DFT results

crystal & space group & system & theory & calculated E$_g$ (direct) [eV] & measured \\
\hline
r-BN & R3m & at 3 GPa & rev-vdW-DF2 & 4.738 & BN (hexagonal (h-BN), P63/mmc): smallest direct gap 6.45 eV (film, doped, 300 K, photocurrent excitation spectroscopy) \\
tetragonal Ba$_2$Cu$_2$ZnO$_2$Se$_2$ & I4/mmm & - & r2SCAN & 0.666 & band gap 2.22 eV (powder, diffuse reflectance) \\
Ga2Al5N7 & R3m & - & DD-RSH-CAM+SOC & 4.898 & - \\
ZnIn2O4 & R3m & - & HSEsol & 2.101 & - \\
Pb4SeTe3 & R-3m & - & r2SCAN & 0.983 & - \\
hexagonal RbAlSi & P6$_3$/mmc & in the KAlSi lattice & M05-2X & 2.638 & - \\
orthorhombic ordered Mg$_{0.4}$Cd$_{0.4}$Hg$_{0.2}$S & Imm2 & - & HSE06 & 2.517 & - \\
tetragonal Na$_2$MgPbSe$_4$ & I$\bar{4}$ & under 1 GPa pressure & DD-r2SCANH & 2.526 & - \\
tetragonal ordered Mg$_{0.5}$Hg$_{0.5}$Te & I$\bar{4}$2d & - & WC & 0.704 & - \\
K4SeSO6 & No. 156 & biaxially strained by -1% in the (0001) plane & HSE06 & 5.872 & - \\
trigonal MgZrTeO$_6$ & P312 & biaxial ε$_∥$ = +3%, (11$\bar{2}$0) plane & r2SCAN & 3.122 & - \\
trigonal In$_2$ZrF$_6$ & P$\bar{3}$m1 & - & MS2 & 3.557 & - \\